First-principles data

compound & symmetry & system & method & remark & result & experimental value \\
\hline
barium yttrium carbide (Ba5YC6) & C2/m, #12 & [010] axis strained uniaxially by -0.75% & PET-OMAD-S (machine-learned potential) & - & V/N 21.8 Å³/atom & - \\
Mg-Pd-Au compound Mg4PdAu2 & R-3m, #166 & - & DFT (PBEsol) & - & calculated VBM–CBM gap 0.00 eV & - \\
NiPd7B4 & Cm & -0.8% uniaxial strain along [001] & DFT (PBEsol) & - & V/N 12.1 Å³/atom & - \\
cobalt aluminum silicide (Co2AlSi) & Fm-3m, #225 & ferromagnetic & DFT (LDA) & - & magnetic moment 0.22 μB per atom & - \\
monoclinic tetrathiafulvalene (C6H4S4) & - & under 4 GPa pressure & r2SCAN+D3(BJ) & without LO-TO splitting & highest phonon wavenumber at q = 0 (without LO–TO splitting) 3255 cm^-1 & - \\
strontium manganese nitride (Sr3MnN3) & P6_3/m, #176 & -0.5% (0001) biaxial strain & DFT (r2SCAN) & - & lattice parameter a 7.631 Å; c 5.278 Å; density 4.489 g cm⁻³; ⟨dNN⟩ 2.126 Å; distance from strontium to the closest atom in its first coordination shell 2.640 Å; largest Sr–ligand distance in the first coordination shell 2.815 Å & unstrained Sr3MnN3 (P63/m): a = 7.642 Å \\
CoRu2Ag & P4/mmm & - & DFT (LDA) & - & average DOS within approximately ±0.2 eV of the Fermi level 1.328 states/eV per atom; average band velocity magnitude at EF 3.056 10⁵ m/s; spin polarization near EF -16.26 %; largest atomic spin magnetic moment 0.627 Bohr magnetons & - \\
ZrTiSSe3 & Pm, #6 & - & MACE-MPA-0 (machine-learned potential) & doubtful: it includes the strain energy of another functional's geometry & E_form -1.25 eV/atom & - \\